Computed values

| crystal | space group | system | expt. | method | remark | result |
|---|---|---|---|---|---|---|
| Cs17Pr18AuS36 | #156 | - | - | HSEsol | - | formation energy from the elements -1.99 eV/atom |
| Cs2NaYBr6 | P21/c | - | Cs2NaYBr6 (Fm-3m): density 3.9 g/cm³ (Ce-doped) | r²SCAN | - | volumetric mass density 3.91 g/cm3; E_compound − E_competing phases -14 meV atom⁻¹; atomisation energy per atom 3.56 eV/atom |
| NaV2O4 | Pmmn | - | - | r2SCAN+U | - | K0 86 GPa |
| SmCu2Si2 | #139 | - | - | r²SCAN | - | elastic shear modulus 80 GPa; E 198 GPa |
| shandite-type Co3Sn2S2 | - | - | volume 15.54 Å³/atom (diffraction) | r²SCAN | - | volume per atom 15.4 A^3/atom |
| Ra9Pd6O2(10-14) slab | #148 | - | - | r²SCAN | - | surface formation energy 0.43 J/m² |
| Sc4HfN5(112) slab | #139 | - | - | r²SCAN | - | surface formation energy 1.84 J/m² |
| LaYCu6Ga4Rh4O24 | #195 | - | - | r²SCAN | - | volume per atom 10.0 A^3/atom |
| CsSbSe2 | P-1 | - | - | r2SCAN+rVV10 | - | elastic shear modulus 9 GPa; E 24 GPa |
| TaSn2 | #70 | - | - | GGA-PBEsol | - | net spin moment 0.00 μB per atom |
| Tl2CuVSe4(012) slab | #70 | - | - | r2SCAN+rVV10 | - | surface formation energy 0.28 J/m² |
| Sc7InGa2S12 | #2 | - | - | r2SCAN+rVV10 | - | volume per atom 21.6 A^3/atom |
| CoZr2PTe2(0001) slab | #166 | slab: large | - | learned potential, on a structure that it relaxed and DFT didn't | - | machine-learning force field (MLFF) adsorption energy ΔE_ads of F at a geometry relaxed only with the MLFF -0.70 eV |
| Ni9Au2O13 | #8 | - | - | r²SCAN | the magnetic order is undecided | max. atomic moment 1.56 μB; Js 0.04 T; magnitude of the spin polarization at the Fermi level 33 %; energy advantage of parallel spin alignment over the best alternative arrangement -53 meV per magnetic atom |
| K3W2Si2N8(112) slab | #81 | - | - | r²SCAN | - | surface formation energy 1.06 J/m² |
| Sm2LuAu3Sb4 | #122 | - | - | r²SCAN | - | elastic shear modulus 41 GPa; E 107 GPa |